formula & space group & system & theory & remark & result & lab value \\
\hline
V2CuO6 & #2 & - & TPSSh & - & largest spin moment on one atom 0.658 μB & ordered moment = 0.72 μB (for Cu, assuming one of two possible magnetic structures, extrapolated to 0 K, by neutron diffraction, on a powder) \\
MoNbVP3 & #146 & (0001) in-plane biaxial strain of -0.8% & DFT-HSE06 & - & calculated band gap 0.0 eV & - \\
AlAg2SrGe & #44 & - & DFT-r2SCAN & - & volume 22 Å³ per atom & - \\
CsCdGaCl6 & P312 & - & DFT-PBEsol & - & static dielectric constant 7 & - \\
CoZr5 & #123 & - & DFT-PBEsol & without LO-TO splitting & highest zone-center phonon frequency 208 cm⁻¹ & - \\
Y4SrBa2O9 & #146 & - & DFT-PBEsol & - & bulk modulus 113 GPa & - \\
Co8Ru & #139 & - & DFT-r2SCAN & without LO-TO splitting & highest zone-center phonon frequency 277 cm⁻¹ & - \\
Ga3BN2P2 & #115 & - & rev-vdW-DF2 & - & elastic constant C44 100.7 GPa; Poisson's ratio (Hill average) 0.240; Vickers hardness (empirical estimate) 12.84 GPa; longitudinal speed of sound in a polycrystal 7.298 km/s; transverse speed of sound in a polycrystal 4.269 km/s; elastic Debye temperature 587.8 K & - \\